Computed values

[PBEsol0] Hg2ZnSeTe2 in Imm2, #44, at 1.5 GPa: computed band-gap energy = 0.93 eV
[r2SCAN] GaPSSe3 in P1, #1: computed direct gap Eg,dir = 2.309 eV
[HSE06] ZnAlSbTe in R3m, #160, -1% uniaxial strain along [1-100]: computed direct gap Eg,dir = 1.993 eV
[SOGGA] Ba2Mg2O2SeTe in P3m1: electron effective mass = 0.26 mₑ
[HSE12] Cs2SrPbBi2 in P-4m2, #115: minimum optical phonon frequency ω_min at the Γ point (imaginary modes negative) = 20.24 cm⁻¹
[HSE06] ordered Rb0.5Cs0.5Au2P in I-4m2, #119: computed band-gap energy = 1.74 eV
[MACE-MPA-0 (machine-learned potential)] ordered LiMg0.5Zn0.5H3 in R3, #146: bulk modulus K = 43 GPa
[BLYP] V2CSi in Pmn2_1, #31: computed band-gap energy = 0.00 eV
[HSE06] ramsdellite TiO2 in Pnma: computed direct gap Eg,dir = 4.277 eV; vs experiment: TiO2 (anatase, I41/amd): smallest direct gap 3.5 eV
[PBEsol] TaAg3Zn2 in P4/mmm, #123: single-crystal elastic constant C33 = 147.9 GPa, single-crystal elastic constant C44 = 71.95 GPa, Drude plasma energy ħω_p averaged over directions = 6.651 eV, bare in-plane plasma frequency ωp,ab = 7.324 eV, intraband plasma energy for polarisation parallel to the c axis = 5.040 eV, (ρλ)_avg over directions = 9.477 10⁻¹⁶ Ω m²
[PET-MAD-S 1.6 (machine-learned potential)] InGa3As2Sb2 in R3m, on the lattice of InAl3As2Sb2 (remark: without LO-TO splitting): top zone-centre optical mode = 255 cm⁻¹
[HISS] scheelite-type scandium vanadate in I4_1/a, #88: average volume per atom = 10.3 A^3/atom; vs experiment: ScVO4 (I41/amd): volume 11.79 Å³/atom (296 K, diffraction)
[r2SCAN] Ga2STe2 in Imm2, #44, at 2 GPa: average volume per atom = 27.4 A^3/atom
[r2SCAN] TaPtAl in I4mm, #107: electrical resistivity at 300 K = 17.1 micro-ohm cm
[MACE-MPA-0 (machine-learned potential)] CsRbNa2Cd2O4 in Cm: bulk modulus K = 38 GPa
[LDA] CuZnHgBS4 in I-4, #82: E_form = -0.58 eV atom⁻¹
[TM] inverse Heusler Mn2RuSn: average volume per atom = 15.1 A^3/atom
[HSE06] ordered Ag2Si0.5Ge0.5Se3 in Cm, #8: computed band-gap energy = 0.22 eV
[PBEsol] AlPS3Se in P1, #1, +0.8% biaxial strain in the (001) plane: static dielectric constant = 8.4
[HSE12] Ti3CuAl2 in P4/mmm, #123: minimum optical phonon frequency ω_min at the Γ point (imaginary modes negative) = 115.6 cm⁻¹
[r2SCAN] BeCd2Te3 in P3m1, +2.4% biaxial strain in the (0001) plane: minimum optical phonon frequency ω_min at the Γ point (imaginary modes negative) = 21.52 cm⁻¹, average ε∞ = 7.311, n∞ (orientational average) = 2.704
[r2SCAN] WC-type zirconium monotelluride: average volume per atom = 24.3 A^3/atom; vs experiment: volume 23.63 Å³/atom (diffraction)
[LDA] CaMg2Bi2 in P-3m1, #164: E_form = -0.60 eV atom⁻¹
[TM] LiMgPtSb in F-43m, #216: average volume per atom = 16.6 A^3/atom
[LDA] SnS3 in P4/mmm (remark: doubtful): mean density of states in a window of roughly ±0.2 eV centred on EF = 0.574 states/eV per atom, average vF = 8.128 10⁵ m/s
[SevenNet-0 (machine-learned potential)] Al2GaPO7 in Cm: average volume per atom = 10.8 A^3/atom
[PBEsol+D3] 4H-tin disulfide, +3.6% shear strain between [0001] and [1-100]: strain-induced change in total energy = 1.143 meV atom⁻¹, shear component of the stress tensor = 0.439 GPa
[PBEsol] YHfZr2N in P4/mmm, #123, on the lattice of ScHfZr2N: computed band-gap energy = 0.00 eV
[rev-vdW-DF2] PdAuCuZn in Pmmm, #47: average volume per atom = 14.4 A^3/atom
[r2SCAN] ordered ZnS0.25Se0.5Te0.25 in P-4m2, #115: electron effective mass = 0.13 mₑ
[PBEsol] ordered LiTe0.75S0.25 in P1, #1: electron effective mass = 0.11 mₑ
[optB88-vdW] TaSi3C4 in R3m: computed band-gap energy = 0.00 eV